Task: estimate the LDA result for tetragonal W2MoO9 (space group P4/mmm) (remark: doubtful).
Answer: density of states within about 0.4 eV of the Fermi level 0.123 states/eV per atom

Q: What does PBE give for tetragonal ScCu2PS2 (space group I4/mmm) (on the lattice of YCu2PS2)?
A: The density of states within about 0.2 eV of the Fermi level is 0.837 states/eV per atom.

Task: estimate the LDA result for LaLuAl2O6 (space group P4/mmm).
Answer: elastic constant C33 408.0 GPa and elastic constant C44 157.1 GPa

Task: estimate the PBE+D3(BJ) result for 2H-PbI2 (-2.4% biaxial strain in the (0001) plane).
Answer: strain normal to the (0001) plane 2.343 %

Q: What does PBEsol give for MnSnSe3 (space group R3) (no spin)?
A: The density of states within about 0.2 eV of the Fermi level is 0.801 states/eV per atom.

Q: What does PBEsol give for Ag (space group Fm-3m)?
A: The bulk modulus is 120 GPa.
Experiment gives Ag (Fm-3m) a bulk modulus of 100.7 GPa (298 K, isothermal).

Task: estimate the r2SCAN result for trigonal ZrSi3C4 (space group P3m1).
Answer: volume 11.7 Å³ per atom

Task: estimate the PET-OMAD-S (machine-learned potential) result for trigonal ordered ZnS0.75Se0.25 (space group P3m1).
Answer: volume 20.0 Å³ per atom

Task: estimate the r2SCAN+D3(BJ) result for orthorhombic TaMo3S8 (space group Pmm2).
Answer: formation energy -1.10 eV per atom

Task: estimate the PBE result for tetragonal Sr2TiTaO6 (space group P4/mmm).
Answer: density of states within about 0.2 eV of the Fermi level 0.205 states/eV per atom

Q: What does LDA give for monoclinic Mg2ZnCl6 (space group C2/m)?
A: The hole mass (harmonic mean over directions) is 1.498 m_e.

Q: What does LDA give for fluorite-type Al2Cu?
A: The density of states within about 0.2 eV of the Fermi level is 0.273 states/eV per atom, the mean Fermi velocity is 11.68 10⁵ m/s and the energy relative to the C2/m structure is -140.0 meV/atom.

Q: What does LDA give for trigonal TiO2 (space group P3_221) (+0.75% biaxial strain in the (0001) plane)?
A: The volume is 15.4 Å³ per atom.
As measured, unstrained TiO2 (P42/mnm) has a volume of 10.39 Å³/atom (diffraction).

Q: What does r2SCAN give for ZnSe (space group Fm-3m)?
A: The density is 6.376 g/cm³, the mean distance to the nearest neighbour is 2.659 Å, the lattice constant a is 5.318 Å and the mean distance from the Se site to its 6 nearest neighbours is 2.659 Å.
Experiment gives ZnSe (cubic, F-43m) a density of 5.262 g/cm³ (single crystal, 298 K).

Q: What does WC give for cubic SnF2 (space group Fm-3m) (on the lattice of PbF2)?
A: The calculated band gap is 3.19 eV.

Task: estimate the PBEsol result for monoclinic Pb3Zr2SnO9 (space group Cm) (remark: doubtful).
Answer: mean electron effective mass 0.36 electron masses

Q: What does r2SCAN give for cubic HAlO2 (space group Pa-3)?
A: The mean electron effective mass is 0.38 electron masses.

Task: estimate the HSE06 result for HInO2 (space group Pa-3).
Answer: calculated band gap 3.35 eV
As measured, HInO2 (phase not stated) has a band gap of 3.7 eV.

Q: What does PBEsol give for orthorhombic MoCr2Si6 (space group C222) (-0.5% biaxial strain in the (010) plane)?
A: The volume is 12.2 Å³ per atom.

Q: What does HSE06@PBE give for Ge2SiN4 (space group Imma) (-3% biaxial strain in the (001) plane)?
A: The calculated band gap is 3.34 eV.

Task: estimate the MACE-MPA-0 (machine-learned potential) result for trigonal MgAl2HfO6 (space group P-3m1).
Answer: formation energy -3.09 eV per atom

Task: estimate the Stillinger-Weber (force field) result for rhombohedral ordered ZnS0.4Se0.4Te0.2 (space group R3m) (+1.6% biaxial strain in the (0001) plane).
Answer: volume 23.3 Å³ per atom

Task: estimate the rev-vdW-DF2 result for monoclinic SnZnO2 (space group Pm) (at 2 GPa).
Answer: volume 16.7 Å³ per atom

Q: What does PBEsol give for a nanosheet of LiBiBr4 (+1% biaxial strain in its plane)?
A: The ionization potential is 6.99 eV.